Simulation summary

orthorhombic sodium zirconate (Na2ZrO3) [Cmmm, No. 65] by DFT-LDA → calculated smallest valence-to-conduction band gap at the same k-point 3.579 eV
orthorhombic Ga2BN2P [Imm2, No. 44] by HSE12s → calculated smallest valence-to-conduction band gap at the same k-point 2.456 eV
CdHg3Te4 [Amm2] by HSE → calculated smallest valence-to-conduction band gap at the same k-point 0.250 eV
orthorhombic Ba2SrO3 [Cmcm, No. 63], under an applied pressure of 1.5 GPa by DD-RSH-CAM → calculated smallest valence-to-conduction band gap at the same k-point 5.375 eV
monoclinic RbTlIn2Cl4 [P2/m, No. 10], +3.6% equibiaxial strain in (010) by r²SCAN → calculated smallest valence-to-conduction band gap at the same k-point 2.443 eV
orthorhombic SrPb4Se2S3 [Immm, No. 71] by HISS → calculated smallest valence-to-conduction band gap at the same k-point 1.585 eV
H4NF [P-43m] by HSE → calculated smallest valence-to-conduction band gap at the same k-point 8.595 eV
AgTlSe [Pnma] by MGGAC → calculated smallest valence-to-conduction band gap at the same k-point 1.102 eV
RuGa3 [P42/mnm] by GLLB-SC → calculated smallest valence-to-conduction band gap at the same k-point 1.031 eV
orthorhombic CsKAu2F8 [Imm2, No. 44] by SG4 → calculated smallest valence-to-conduction band gap at the same k-point 2.620 eV
MgTeO4 [I-4] by DFT-LDA → calculated smallest valence-to-conduction band gap at the same k-point 3.132 eV
Hf2SSe3 [P-3m1] by HISS+SOC → calculated smallest valence-to-conduction band gap at the same k-point 1.518 eV; vs lab value: Hf2SSe3 (alloy, P-3m1): band gap = 1.35 eV (300 K, optical absorption edge)